According to GGA-PBEsol, delta′-Ti$_{2}$N (-1.6% biaxial strain parallel to (001)) has a lattice strain perpendicular to the (001) planes of 0.920 %.
At the DFT-LDA level, ZrPCl in P3m1 shows a ΔH$_{f}$ of -1.2 eV/atom.
At the DFT-LDA level, Ba2CaMoO6 in I4/m (remark: without LO-TO splitting) shows a highest phonon wavenumber at q = 0 (without LO–TO splitting) of 806 cm⁻¹. In experiments on Ba2CaMoO6 (Fm-3m), the highest zone-centre phonon is 802 cm⁻¹ (powder, Raman).
According to MACE-MPA-0 (machine-learned potential), LaYCo$_{4}$Au$_{4}$As$_{4}$ in Pm, #6 ([100] axis strained uniaxially by -1%) has a mean atomic volume of 17 Å³/atom.
According to DFT-LDA, MgHg$_{2}$Zn$_{3}$Se$_{6}$ in P31m, #157 has a mean atomic volume of 24 Å³/atom.
At the PET-OMat-S (machine-learned potential) level, PbZnSeTe in Fmmm, #69 shows a softest optical mode frequency at q = 0 (negative if unstable) of -48.16 cm⁻¹.
According to DFT-LDA, Ba$_{2}$TiNbS$_{6}$ in P$\bar{3}$m1, #164 has a N(E$_{F}$) of 0.110 states/eV per atom.
According to GGA-PBEsol, a freestanding sheet of HfS$_{2}$ (uniaxially strained in-plane by +1.5%, normal to a shortest lattice vector) has an E$_{vac}$ − E$_{VBM}$ of 6.3 eV.